compound & symmetry & system & theory & remark & result \\
\hline
Na₂Si₂O₃Se₂ & P321 & - & r²SCAN & - & volume 21 Å3/atom \\
Os₂Be₂SiP & C2 & - & r²SCAN & - & crystallographic density Dx 11.18 g/cm3; energy of cohesion 5.61 eV/atom; total DOS at the Fermi energy 0.443 per eV per atom \\
Li8Hf7N12 & C2/m & neutral N vacancy & LDA & - & total magnetic moment change ΔM upon vacancy formation 0.00 Bohr magnetons \\
NiCu₁₂Ga₃ & P4/mmm & - & r²SCAN & - & B0 157 GPa \\
RbSiTe2 & I-42m & - & r²SCAN & - & formation energy per atom -0.6 eV/atom \\
CsKSi2 & P23 & - & HSE & - & calculated lowest direct bandgap 1.69 eV \\
Ni2Rh3Pt3 & Im-3m & (100) surface & r²SCAN & - & surface energy γ 2.3 J/m^2 \\
BeGeN₂ & Pbam & - & r²SCAN & - & volume 9 Å3/atom \\
FeNiP & P-62m & - & r²SCAN & - & volume 11 Å3/atom \\
Ti4Ge3Si & P21/m & - & r²SCAN & - & volume 16 Å3/atom \\
Ti7TaAu8 & P4mm & (001) surface, slab: large & BEEF-vdW, on RPBE's structures & - & ΔE_ads of H* (DFT, BEEF-vdW) 0.10 eV; BEEF-vdW adsorption energy of OH -0.31 eV; ΔE_H* − ΔE_OH* (BEEF-vdW) 0.41 eV \\
SrO₂ & I4/mcm & - & HSE & - & calculated lowest direct bandgap 4.85 eV \\
Cu3Re2O9 & P21/m & - & r²SCAN & the magnetic order is undecided & net spin moment 0.1 μB/atom \\
Ag47SbS24 & Amm2 & - & r2SCANh & - & crystallographic density Dx 6.59 g/cm3; energy above the lowest-energy combination of other phases 25 meV per atom \\
ZnNi₉O₁₀ & P1̄ & - & HSE & - & calculated VBM–CBM gap 4.1 eV \\
InAsO₄ & P3₁21 & - & HSE & - & volume 16 Å3/atom \\
TiMoSb & I4/mmm & - & r²SCAN & - & crystallographic density Dx 7.75 g/cm3; energy above the lowest-energy combination of other phases 260 meV per atom; energy of cohesion 4.40 eV/atom; total DOS at the Fermi energy 0.69 per eV per atom \\
Mg₃Ni₄ScTi₈O₂₄ & R3̄ & - & r²SCAN & - & volume 10 Å3/atom \\
Ni₆BP₂ & P6̄2m & (101̄0)-oriented surface, sites: 1 & RPA, on RPBE's structures & - & H₂O adsorption energy (RPA) -0.48 eV \\
Zn₃BN₃ & P4/mmm & - & r²SCAN & - & volume 10 Å3/atom \\
Ba3MnTa2O9 & P-3m1 & - & HSE & - & calculated lowest direct bandgap 3.57 eV; bandgap calculated with spin–orbit coupling (SOC) 3.39 eV \\
NaCaPd₆ & P6₃/mmc & - & r²SCAN & the magnetic order is undecided & net spin moment 0.1 μB/atom \\
Cs₃Y₂I₉ & C2/c & - & a calculation of Ce³⁺'s light (PBEsol ΔSCF and a learned potential's force constants) & - & width of each of the two Ce³⁺ emission bands at 300 K 310 meV \\
Cu₂HfI₆ & C2/m & - & r2SCAN+D4 & - & net spin moment 0.0 μB/atom \\